Simulation summary

Hf2SSe3 [P3m1] by GW (G0W0 from PBEsol) => calculated band gap 0.97 eV [experimental value: Hf2SSe3 (alloy, P-3m1): band gap 1.35 eV (300 K, optical absorption edge)]
Hg2ZnS2Se [P3m1] by DFT (PBE) (remark: doubtful) => elastic constant C44 16.63 GPa, Poisson's ratio (Hill average) 0.352, longitudinal speed of sound in a polycrystal 3.345 km/s, transverse speed of sound in a polycrystal 1.598 km/s, elastic Debye temperature 181.1 K
lithium copper manganese fluoride (LiCu3Mn2F12) [Cmmm] by r2SCAN meta-GGA => magnetic moment 0.33 μB/atom
K3Sb [P63/mmc], at 4 GPa by DFT (PBE) => calculated band gap 0.74 eV [experimental value: K3Sb (hexagonal, Na3As type, P63/mmc): band gap 1.1 eV (n-type)]